First-principles data

At the DFT (r2SCAN) level, Y2ScInN4 (P4/mmm) (+3% biaxial strain in the (001) plane) shows a strain normal to the (001) plane of -1.642 %.

At the GAM level, In2Ga4NP4As (P1) shows a volume of 21.5 Å³ per atom.

At the PET-OMAD-S (machine-learned potential) level, ZrRu2Ge (#123) (remark: without LO-TO splitting) shows a top optical phonon of 249 cm⁻¹.

At the SevenNet-l3i5 (machine-learned potential) level, wurtzite beryllium monosulfide (#186) shows a highest zone-centre vibration of the computed cell of 580.9 cm⁻¹.

At the hybrid DFT (HSE06) level, SrPd2P4 (#139) shows a volume of 19.3 Å³ per atom.

At the MACE-MPA-0 (machine-learned potential) level, GeSiC (P3m1) (-2% uniaxial strain along [0001]) shows a volume of 14.0 Å³ per atom.

At the MVS level, ScNbS4 (#13) shows a hole mass (harmonic mean over directions) of 0.279 m_e.

In the lab, unstrained BaSi2 (Pnma) shows a band gap of 1.24 eV (diffuse reflectance). According to SCAN+rVV10, trigonal barium silicide (-0.75% biaxial strain in the (11-20) plane) has a calculated band gap of 0.00 eV.

At the vdW-DF-cx level, lithium aluminum iodide (LiAlI4) (#82) (remark: doubtful) shows a hole mass (harmonic mean over directions) of 1.323 m_e.

According to r²SCAN+D4, Ga2SiS (#122) (remark: doubtful) has a mean electron mass of 0.45 electron masses.

At the DFT (r2SCAN) level, PbZnSSe (#156) shows an energy of formation of -0.73 eV per atom.

At the DFT (PBEsol) level, barium tetrathiophosphate (Ba3P2S8) (#166) shows a mean electron mass of 0.36 electron masses.

At the Stillinger-Weber (force field) level, CdHgZn2Te4 (P-42m) shows a volume of 31.0 Å³ per atom.

At the hybrid DFT (HSE06) level, SrGa2B2O7 (#155) shows an energy of formation of -2.45 eV per atom.

At the DFT (r2SCAN) level, NbPt2 (#139) shows a density of states within about 0.2 eV of the Fermi level of 0.434 states/eV per atom and a mean Fermi velocity of 5.063 10⁵ m/s.

At the PET-OMAD-S (machine-learned potential) level, Mg3Hf2Zr4In3 (P-1) shows a bulk modulus of 82 GPa.